Task: estimate the PBE result for NbK<sub>3</sub>Se<sub>4</sub> [P-42<sub>1</sub>c].
Answer: volume 34.1 Å³/atom

Task: estimate the r2SCAN+D4 result for SbPO<sub>2</sub>F<sub>4</sub> [P2<sub>1</sub>].
Answer: volume 14.9 Å³/atom

Q: What does r2SCAN+rVV10 give for HgAgI<sub>3</sub> [Cc]?
A: The volume is 37.3 Å³/atom.

Q: What does PBEsol give for PtSr<sub>2</sub>H<sub>6</sub> [Cmce]?
A: The volume is 11.5 Å³/atom.

Task: estimate the PBE result for NiMnGe [P4/nmm].
Answer: volume 13.2 Å³/atom

Q: What does PBE give for LuCuSi [P63/mmc]?
A: The volume is 17.6 Å³/atom.
Experiment gives it a volume of 17.33 Å³/atom (diffraction).

Task: estimate the PBE result for thortveitite (scandium disilicate).
Answer: volume 11.8 Å³/atom
In the lab, Sc2Si2O7 (C2/m) shows a volume of 11.47 Å³/atom (diffraction).

Q: What does rev-vdW-DF2 give for InCdO<sub>2</sub>Cl [P-3m1]?
A: The volume is 17.5 Å³/atom.